Simulation summary

Al3PAs2 (space group I-4m2, no. 119) / PET-OMat-S (machine-learned potential) / lowest q = 0 optical phonon frequency ν_opt (minus sign if imaginary) 89.84 cm^-1 / lattice thermal conductivity at 300 K, averaged over x, y and z 45.30 W/mK / 300 K lattice thermal conductivity (LTC) transverse to the c axis 49.90 W/mK / c-axis lattice thermal conductivity at 300 K 36.11 W/mK / κ_l,avg (300 K, no isotope scattering) 45.30 W/mK
Zn3CdSeS2Te (space group Cm) / PET-OMat-S (machine-learned potential) / transverse elastic wave velocity in the polycrystal 2.142 km s⁻¹ / Θ_D (elastic) 244.8 K
B2 CoFe (space group Pm-3m, no. 221) / DFT-r2SCAN (remark: without LO-TO splitting) / highest-frequency Γ mode without LO–TO splitting 279 cm^-1
Li2LaBiTe4 (space group P2/m, no. 10) / DFT-PBEsol / lowest q = 0 optical phonon frequency ν_opt (minus sign if imaginary) 30.99 cm^-1 / direction-averaged optical dielectric constant 12.42 / static refractive index n(0) averaged over directions 3.524
CoPt2Ni (space group P4/mmm, no. 123) / DFT (LDA) / total magnetic moment per atom 0.80 μB per atom
Al2Zr2Zn (space group I4/mmm, no. 139) / DFT-HSE06 (remark: doubtful: it includes the strain energy of another functional's geometry) / E_form -0.30 eV/atom
Ga3AlP2As2 (space group Pmm2), at 1 GPa / DFT-HSE06 / volume per atom 21.4 Å³/atom
Pd2AuSn2 (space group P3m1, no. 156) / DFT-r2SCAN / room-temperature resistivity 28.8 micro-ohm cm
IrPtO4 (space group Cmmm, no. 65) / DFT-PBEsol / volume per atom 10.7 Å³/atom
VRuPtAu (space group Pmmm, no. 47), biaxially strained by +3% in the (100) plane, cell otherwise fixed / SOGGA / total magnetic moment per atom 0.10 μB per atom
CaNiRuGe2 (space group I-4m2, no. 119) / vdW-DF3-opt1 / volume per atom 16.8 Å³/atom
CdSbO2Cl (space group P21/m, no. 11) / DFT-r2SCAN / average electron effective mass 0.72 m₀
La2PtNiZn4 (space group Amm2) / DFT-PBEsol / E_form -0.53 eV/atom
Sr3GaO (space group Pm-3m) / DFT-r2SCAN / density ρ 4.311 g/cm3 / mean distance to the closest neighbouring atom 2.772 Å / a-axis length 5.120 Å / ⟨d_NN⟩ (Ga site, 12-fold coordination) 3.621 Å
Lu3N2 (space group R-3m, no. 166) / AM05 / electronic DOS in a window of about ±0.2 eV centered on the Fermi energy 0.535 states/eV per atom
Bi2Si2O7 (space group C2/m, no. 12) / DFT-r2SCAN / lowest q = 0 optical phonon frequency ν_opt (minus sign if imaginary) 59.15 cm^-1 / direction-averaged optical dielectric constant 3.975 / static refractive index n(0) averaged over directions 1.994
TaNb2W3C3 (space group P3m1, no. 156) / PET-OMat-S (machine-learned potential) / E_form -0.31 eV/atom
Mg2CdO3 (space group P-3m1, no. 164), -1.6% isotropic strain within the (10-10) plane / DFT-r2SCAN (remark: without LO-TO splitting) / highest-frequency Γ mode without LO–TO splitting 617 cm^-1
LaCo4Al3 (space group R-3m, no. 166) / optB88-vdW / E_form -0.37 eV/atom
chromium tetraboride (space group Immm, no. 71), +0.8% isotropic strain within the (001) plane / DFT-r2SCAN / volume per atom 7.5 Å³/atom; vs observed: unstrained CrB4 (Immm): volume 7.45 Å³/atom (diffraction)
Zr2TiSiO8 (space group Imm2, no. 44) / PBEsol0 / calculated energy band gap 4.69 eV
SrZnNBr (space group R-3m, no. 166) / TASK / calculated energy band gap 2.67 eV
HfZrC (space group Pmn21, no. 31), cell parameters taken from HfTiC / BEEF-vdW / electronic DOS in a window of about ±0.2 eV centered on the Fermi energy 0.638 states/eV per atom
In3GaN2Sb2 (space group C2/m) / DFT-HSE06 / volume per atom 20.2 Å³/atom